Calculated properties

| crystal | space group | system | measured | method | remark | result |
|---|---|---|---|---|---|---|
| ordered KLiS₀.₅Se₀.₅ | P4mm, no. 99 | N substitutional on S (NS), substitution level 1/4 | - | HSE06 hybrid DFT | - | lattice constant a 4.368 Å; lattice parameter c 7.099 Å; average distance from the impurity site to the 4 nearest atoms 2.111 Å; change in average atomic volume -1.713 % |
| ordered In₀.₈Ga₀.₂Te₀.₆Se₀.₄ | Cm, no. 8 | - | - | vdW-DF-cx | - | DOS near E_F (about ±0.4 eV) 0.418 states/eV per atom |
| Co₅Pt₇ | Cm, no. 8 | neutral H in an interstitial position (Hᵢ), 36-atom supercell, Pt-rich conditions | - | HSE06 hybrid DFT | doubtful: it includes the strain energy of another functional's geometry | E_form 0.13 eV |
| YTlSeTe | P-6m2, no. 187 | (11-20) facet, film 10.5 angstroms in thickness | - | DFT (PBEsol) | - | ionization energy 4.33 eV |
| KAgReBrCl₅ | P1, no. 1 | - | - | r2SCANh | doubtful | calculated band gap E_g 2.40 eV |
| Ag2HgGeSe4 | I-42m | (100) surface, 14.7 Å film | - | HISS+SOC | - | calculated minimum direct band gap 1.499 eV |
| CrSi (chromium monosilicide) | P4/nmm, no. 129 | - | CrSi (P213): volume 12.33 Å³/atom (diffraction) | DFT (PBEsol) | - | average volume per atom 11.5 Å3/atom |
| Ag2Tl2S3Se | P1 | - | - | PET-MAD-S 1.6 (machine-learned potential) | - | average volume per atom 26.4 Å3/atom |
| OsGa2 | Fddd | (001) surface, 8.7 Å film | - | HISS | doubtful: the k-mesh, or the interpolation on it, may be too coarse | work function 4.50 eV |
| Fe3Pd5 | P4/mmm | (110) surface, 7.6 Å film | - | HSE06 hybrid DFT | doubtful: it includes the strain energy of another functional's geometry | specific surface energy 1.49 J/m2 |
| ScHfIrPd | F-43m | - | - | rev-vdW-DF2 | - | DOS near E_F (about ±0.4 eV) 0.677 states/eV per atom |
| CrAuF₆ | R-3, no. 148 | neutral Cr vacancy defect (VCr), 32-atom supercell, referenced to the pure elements | - | r2SCAN+rVV10 | - | E_form 10.35 eV |
| Sc₄Al₃N₇ | Cm, no. 8 | - | - | DFT-LDA | - | calculated width of the largest electronic gap close to E_F 0.451 eV; calculated energy of the lowest unoccupied state relative to the highest occupied state 0.451 eV |
| Pd₆Ga₆Al₂Cd | R-3, no. 148 | - | - | optPBE-vdW | doubtful | DOS near E_F (about ±0.4 eV) 0.295 states/eV per atom |
| MoPd2 | Cmcm | (100) surface, 12.3 Å film | - | vdW-DF3-opt1 | - | DOS near E_F (about ±0.2 eV) 1.038 states/eV per atom |
| ordered Ba₀.₅Sr₀.₅ZrO₃ | I-42m, no. 121 | (100) facet, film 8.7 angstroms in thickness | - | DFT (PBEsol) | - | specific surface energy 1.20 J/m2 |
| CsNaZnS2 | C2/c | - | - | HSE06 hybrid DFT | - | calculated minimum direct band gap 3.543 eV |
| ZrP2O6F2 | P-3m1 | - | - | SevenNet-0+D3(BJ) (machine-learned potential) | - | ΔH_f -2.75 eV per atom |
| HfSeTe | P21/m | sheet, 2 layers | - | r2SCAN+D3(BJ) | - | EA 4.87 eV |
| ordered In₀.₈Ga₀.₂P₀.₂As₀.₈ | Cm, no. 8 | (010) facet, film 4.2 angstroms in thickness | - | r2SCAN meta-GGA | - | EA 3.49 eV |
| BeP₂ (beryllium diphosphide) | C2/c, no. 15 | - | - | DD-RSH-CAM | - | calculated width of the largest electronic gap close to E_F 1.547 eV; calculated energy of the lowest unoccupied state relative to the highest occupied state 1.547 eV |
| NaLa₂FeO₆ | R-3, no. 148 | Sr substitutional on La (SrLa), substitution level 1/6 | - | r2SCAN+rVV10 | - | total spin magnetic moment of the cell 10 μ_B; max. atomic spin moment m_s 2.467 μ_B |
| MoRhP | Pnma, no. 62 | (010) facet, film 3.9 angstroms in thickness | - | DFT (PBEsol) | - | specific surface energy 2.47 J/m2 |
| TiNi₄P₂ | P4₂/mnm, no. 136 | (001) facet, film 3.5 angstroms in thickness | - | PET-OMat-S (machine-learned potential) | - | specific surface energy 1.79 J/m2 |
| ordered Sr₀.₃₇₅Ca₀.₆₂₅ | R-3m, no. 166 | (11-20) facet, film 8.0 angstroms in thickness | - | r2SCAN meta-GGA | doubtful | DOS near E_F (about ±0.2 eV) 1.232 states/eV per atom |
| Zn₂GaNO₂ | Cmc2₁, no. 36 | (100) facet, film 4.8 angstroms in thickness | - | HISS | - | calculated minimum direct band gap 3.754 eV |
| Pb6SeTe5 | Pmmm | neutral Pb vacancy (site 1 of 4), 24-atom cell, from the pure elements | - | BEEF-vdW | doubtful: it includes the strain energy of another functional's geometry | E_form 2.07 eV |
| Sn₅Ge₄Si₃ | Cm, no. 8 | Tl substitutional on Sn (TlSn) (next to 1 Ge and 3 Sn), substitution level 1/15 | - | DFT-LDA | doubtful: it includes the strain energy of another functional's geometry | substitutional energy 0.58 eV |
| RuRh4 | C2/m | neutral Ru-on-Rh antisite, 30-atom cell, Rh-rich | - | vdW-DF-C09 | doubtful: it includes the strain energy of another functional's geometry | E_form 0.01 eV |
| PdAuAgCu | P4mm, no. 99 | - | - | r2SCAN meta-GGA | - | DOS near E_F (about ±0.2 eV) 0.286 states/eV per atom; mean carrier speed at the Fermi energy 9.194 10⁵ m/s |
| Ag3AsO4 | P-43n | - | - | AM05 | - | DOS near E_F (about ±0.4 eV) 0.301 states/eV per atom |
| GaBNP | - | neutral antisite Ga on the B sublattice (GaB) in a sheet, supercell size: 32 atoms | - | HSE06 hybrid DFT | - | ionization energy 5.82 eV |